{"compound": "VFeNi2", "space_group": "P4/mmm", "system": "+1% biaxial strain in the (001) plane, other dimensions held", "method": "BEEF-vdW", "remark": "doubtful", "density of states within about 0.2 eV of the Fermi energy [states/eV per atom]": 0.856, "mean Fermi speed [10⁵ m/s]": 1.975, "spin polarisation in the vicinity of the Fermi level [%]": -92.87, "largest local spin magnetic moment μ_spin [μB]": 2.018, "strain energy per atom [meV atom⁻¹]": 2.619, "mean in-plane stress σ∥ (positive = tensile) [GPa]": 3.566}
{"compound": "trigonal Au-Cu-In-Sn compound AuCu2InSn4", "space_group": "P-3m1, No. 164", "method": "DFT (PBEsol)", "density of states within about 0.2 eV of the Fermi energy [states/eV per atom]": 0.438, "arithmetic mean of the Voigt and Reuss shear moduli [GPa]": 21.33, "Hill-averaged Young's modulus [GPa]": 58.44, "elastic tensor component C11 [GPa]": 101.2, "elastic tensor component C12 [GPa]": 65.00, "elastic tensor component C13 [GPa]": 57.38}
{"compound": "HfAg", "space_group": "P4/nmm", "method": "r2SCAN meta-GGA", "cell length a [angstrom]": 3.415, "c-axis lattice parameter [angstrom]": 6.593, "density ρ [g/cm³]": 12.37, "mean NN distance [angstrom]": 2.877, "minimum first-shell distance around Ag [angstrom]": 2.854, "longest Ag–X distance (X = first-shell neighbor) [angstrom]": 3.465}
{"compound": "monoclinic Cd1 O7 Si2 Ti1", "space_group": "C2, No. 5", "method": "r2SCAN meta-GGA", "remark": "doubtful", "electron band mass [m_e]": 2.30}
{"compound": "Li2CaMgF6", "space_group": "R3", "method": "DFT (PBEsol)", "arithmetic mean of the Voigt and Reuss shear moduli [GPa]": 33.00, "Hill-averaged Young's modulus [GPa]": 82.79, "elastic tensor component C11 [GPa]": 110.5, "elastic tensor component C12 [GPa]": 42.88, "elastic tensor component C13 [GPa]": 31.67}
{"compound": "BaPdAs", "space_group": "P-6m2", "method": "r2SCAN meta-GGA", "elastic tensor component C33 [GPa]": 93.59, "elastic tensor component C44 [GPa]": 24.83, "ν_VRH": 0.327, "isotropic aggregate VP [km s⁻¹]": 3.846, "aggregate shear-wave velocity VS [km s⁻¹]": 1.949, "elastic-constant Debye temperature TD [K]": 218.9}
{"compound": "monoclinic mercury nitride (HgN3)", "space_group": "P21/c, No. 14", "method": "HSE06+D3", "calculated min. direct gap [eV]": 3.626}
{"compound": "orthorhombic potassium tantalum oxide (KTaO3)", "space_group": "Cmmm, No. 65", "measured": "KTaO3 (Pm-3m): volume 12.69 Å³/atom (298 K, diffraction)", "method": "DFT (PBEsol)", "mean atomic volume [Å³/atom]": 13.3}